Experimentally, C14H14Cl2N2O4Pt (C2/c) at ambient pressure has a volume of 10.99 Å³/atom (150 K, diffraction). PET-OMat-S+D3(BJ) (machine-learned potential) predicts that C14H14Cl2N2O4Pt (space group C2/c) (at 3 GPa) has a volume per atom of 9 Å³/atom.

DFT-r2SCAN predicts that LaAu<sub>4</sub>Zn<sub>3</sub> (space group #123) has a ρ of 11.70 g/cm3, a nearest-neighbor distance averaged over all atoms of 2.651 Å, a cell parameter a of 4.536 Å, a c lattice constant of 7.745 Å and an average Zn-site bond length (first coordination sphere) of 2.608 Å.

DFT-HSE06 predicts that Cd4GeTe5 (space group R-3m) has a density of states within about 0.2 eV of the Fermi energy of 0.161 states/eV per atom.

mBJ predicts that C5FeO5 (space group C2/c) (at 6 GPa) has a calculated direct band gap of 3.936 eV.

SevenNet-l3i5+D3(BJ) (machine-learned potential) gives Sr<sub>5</sub>B<sub>3</sub>O<sub>9</sub>F (space group #8) an E<sub>f</sub> of -3.0 eV atom⁻¹.

SCAN+rVV10 predicts that TaFeCo<sub>4</sub> (space group #216) has a density of states within about 0.2 eV of the Fermi energy of 1.036 states/eV per atom, a spin polarisation in the vicinity of the Fermi level of -56.10 % and a highest spin moment of any atom of 2.896 μ_B.

DFT (LDA) predicts that Ni<sub>5</sub>SnS<sub>2</sub> (space group #139) has a calculated E<sub>gap</sub> of 0.0 eV.

rVV10 predicts that Sr<sub>2</sub>SI<sub>2</sub> (space group #166) has a calculated direct band gap of 3.231 eV.

DFT-HSE06 gives Ga<sub>2</sub>Sn<sub>4</sub>BiAs (space group #39) (+3.6% biaxial strain in the (001) plane, other dimensions held) a density of states within about 0.4 eV of the Fermi energy of 0.104 states/eV per atom, a strain energy per atom of 23.70 meV per atom and an average in-plane stress (tensile positive) of 3.060 GPa.

HSE03 predicts that ordered CuBS<sub>1.5</sub>Se<sub>0.5</sub> (space group #1) (C2 order with 50% unlike pairs) has a calculated E<sub>gap</sub> of 2.4 eV.

rev-vdW-DF2 predicts that BiNO2F6 (space group Cmmm) has a conduction-band effective mass of 0.90 m₀.

DFT-r2SCAN gives BaCu2S2 (space group I4/mmm) (remark: doubtful: the differences between the cells may be largely numerical noise or rounding; without LO-TO splitting) a highest optical phonon frequency at Γ of 297 cm^-1.